Measurements on Mn3Ge (D0_22, I4/mmm) find a saturation moment per atom of 0.23 μB (298 K, composition Mn3.4Ge). revTPSS predicts that Mn<sub>3</sub>Ge (P6<sub>3</sub>/mmc, #194) has a net magnetization of 1.25 μB per atom.
DFT (PBE) gives SiGe (P3m1) a Hill shear modulus of 55.17 GPa, a VRH-averaged elastic modulus E of 132.8 GPa, an elastic modulus C<sub>11</sub> of 155.6 GPa, an elastic modulus C<sub>12</sub> of 38.89 GPa and an elastic modulus C<sub>13</sub> of 30.00 GPa.
DFT (PBE) predicts that ScGaN<sub>2</sub> (P3m1, #156) (+1% biaxial strain in the (11-20) plane) has an out-of-plane strain ε<sub>⊥</sub> for the (11-20) orientation of -0.828 %.
HSE06@PBE gives Zr<sub>3</sub>HfSe<sub>8</sub> (P-4m2, #115) (remark: doubtful: the step to a band edge, which was taken from another method's bands, may not hold here) a calculated energy gap of 1.12 eV.
PBE+D3(BJ) gives Zn2AsBr (P3m1, no. 156) a V/N of 25.4 Å^3/atom.
SevenNet-0 (machine-learned potential) gives PdNiSi<sub>2</sub> (Pmn2<sub>1</sub>, #31) (remark: doubtful: it relaxed to a cell whose proportions differ from the given one's by over 8%) a Hill shear modulus of 39.45 GPa and a VRH-averaged elastic modulus E of 108.8 GPa.
DFT (PBEsol) gives FeSi-type RuSi a lowest optical-branch frequency at the BZ center (negative for an imaginary mode) of 163.3 cm-1.
When unstrained TbCoGa5 (HoCoGa5 type, P4/mmm) is measured, a = 4.217, c = 6.809 Å. DFT (PBE) predicts that TbCoGa<sub>5</sub> (P4/mmm, #123) (+2.4% biaxial strain in the (100) plane) has a c-axis lattice parameter of 6.963 Å, a volumetric mass density of 7.438 g cm⁻³, an average nearest-neighbor distance ⟨d<sub>NN</sub>⟩ of 2.644 Å, a min. Co–1NN distance of 2.472 Å, a longest center-to-vertex distance in the Co coordination polyhedron of 2.534 Å and an out-of-plane strain ε<sub>⊥</sub> for the (100) orientation of -1.153 %.
HSE06@PBE gives Ca2SSe (P3m1) (on the lattice of Cd2SSe) a calculated energy gap of 4.62 eV.
In the lab, Si3N4 (amorphous) shows a band gap of 5.0 eV (stoichiometric). DFT (r2SCAN) gives willemite-II Si3N4 (I-43d) a calculated energy gap of 4.66 eV.
HSE06@PBE gives HfSnO<sub>4</sub> (Cmmm, #65) (+2.4% uniaxial strain along [001], other dimensions held) a calculated energy gap of 3.91 eV.
DFT (r2SCAN) gives TaNbS<sub>8</sub> (P422, #89) (+3.6% shear strain between [100] and [001]) a calculated energy gap of 0.00 eV.
DFT (LDA) gives Si<sub>3</sub>C<sub>5</sub> (Cm, #8) a V/N of 11.1 Å^3/atom.
DFT (PBEsol) gives HfTaN<sub>2</sub> (P-6m2, #187) (at 8 GPa) a V/N of 10.6 Å^3/atom.
r²SCAN+rVV10 predicts that CdSn<sub>2</sub>ZnO<sub>4</sub> (Imm2, #44) has a m<sub>h</sub>* (harmonic average over directions) of 0.606 m0.
r²SCAN+rVV10 gives GeHf<sub>3</sub>O<sub>8</sub> (C2, #5) (remark: doubtful) a m<sub>h</sub>* (harmonic average over directions) of 1.940 m0.
DFT (PBEsol) gives Mn<sub>2</sub>SSe (R-3m, #166) (+2.4% biaxial strain in the (11-20) plane) (remark: not the ground state) a calculated energy gap of 0.00 eV.
PBE+D3(BJ) predicts that In<sub>2</sub>SbAs (F-43m, #216) (remark: doubtful: it includes the strain energy of another functional's geometry) has a formation energy per atom of -0.08 eV atom⁻¹.
PET-OMAD-S (machine-learned potential) gives Ta<sub>3</sub>W<sub>2</sub>C<sub>3</sub>Si<sub>2</sub> (R3m, #160) a lowest optical-branch frequency at the BZ center (negative for an imaginary mode) of -28.58 cm-1.
Experimentally, NdB6 (Pm-3m) has a formation enthalpy of -327 kJ/mol (at 298 K). DFT (PBE) predicts that NdB<sub>6</sub> (Pm-3m, #221) (remark: not the ground state) has a formation energy per atom of -0.47 eV atom⁻¹.
HSE06@PBE predicts that Cs2ZrWCl6 (P-3m1) has a calculated energy gap of 0.88 eV.
WC predicts that an atomically thin sheet of Ge<sub>2</sub>SSe (+1% biaxial strain in its plane) (remark: doubtful) has an effective mass of electrons of 0.20 m0.
DFT (PBEsol) predicts that CsCdI<sub>2</sub>Br (Pmmm, #47) (+2.4% uniaxial strain along [010]) has a V/N of 38.1 Å^3/atom.
DFT (LDA) gives an atomically thin sheet of WReTe<sub>4</sub> (remark: doubtful: it includes the strain energy of another functional's geometry) a formation energy per atom of 0.13 eV atom⁻¹.
PET-OMAD-S (machine-learned potential) predicts that PdSe (P4<sub>2</sub>/m, #84) (+3% biaxial strain in the (001) plane, other dimensions held) has an energy relative to the unstrained structure of 22.24 meV per atom and a ⟨σ<sub>∥</sub>⟩ (tension positive) of 5.684 GPa.
In the lab, MoP (P-6m2) shows a volume of 14.35 Å³/atom (diffraction). DFT (PBE) predicts that MoP (I4<sub>1</sub>md, #109) has a V/N of 14.6 Å^3/atom.
PBE+D3(BJ) gives NbWS3Se (P3m1) (+1% biaxial strain in the (0001) plane) a calculated energy gap of 0.00 eV.
DFT (PBEsol) gives Mo<sub>6</sub>SnS<sub>8</sub> Chevrel phase (+0.8% uniaxial strain along [0001]) an average lateral strain of -0.294 %.
MACE-MPA-0 (machine-learned potential) predicts that Mg<sub>2</sub>PbP<sub>2</sub> (P-4m2, #115) has a V/N of 22.1 Å^3/atom.
LAK gives BiMn<sub>2</sub>VO<sub>7</sub> (Cm, #8) (+2% biaxial strain in the (001) plane) (remark: doubtful) a m<sub>h</sub>* (harmonic average over directions) of 2.290 m0.
MACE-MPA-0+D3(BJ) (machine-learned potential) predicts that Cu<sub>6</sub>Hg<sub>3</sub>As<sub>4</sub>S<sub>12</sub> (R3, #146) (-1.5% uniaxial strain along [0001]) (remark: without LO-TO splitting) has a highest Γ-point phonon frequency of 355 cm-1.
DFT (PBEsol) predicts that WMoO<sub>4</sub> (Cmmm, #65) (at 8 GPa) has a unit-cell parameter a of 6.906 Å, a c-axis lattice parameter of 2.659 Å, a volumetric mass density of 8.975 g cm⁻³, an average nearest-neighbor distance ⟨d<sub>NN</sub>⟩ of 1.942 Å and an average of the 6 shortest interatomic distances from the Mo site of 2.000 Å.